First-principles data

[PBEsol] Ge2O6TaTi (space group P4/mmm, No. 123): volume = 12.1 Å³ per atom
[PBE+D3(BJ)] W4S5Se3 (space group Pm), Pm order with 40% unlike pairs: volume = 18.3 Å³ per atom
[r2SCAN] CdCl6PbSn (space group P312, No. 149): volume = 28.5 Å³ per atom
[PBE] NbP (space group P-6m2, No. 187): volume = 16.1 Å³ per atom
[PET-OMAD-S (machine-learned potential)] ordered In0.5Ga0.5N (space group P-4m2, No. 115), +2% [110] uniaxial strain: volume = 13.4 Å³ per atom
[PBE] MgO6P2 (space group P4_2/mnm, No. 136): volume = 8.4 Å³ per atom
[MACE-MPA-0 (machine-learned potential)] O6TeTiZn (space group Cm, No. 8): volume = 12.3 Å³ per atom
[LDA] GaP (space group R-3m, No. 166), under 12 GPa: volume = 17.6 Å³ per atom [experiment: GaP (F-43m) at ambient pressure: volume 20.24 Å³/atom (diffraction)]